First-principles data

We ran PBEsol on ideal β-cristobalite GeO2 (space group No. 227) and found that its V/N is 21 Å3/atom. In the lab, GeO2 (P42/mnm) shows a volume of 9.26 Å³/atom (diffraction).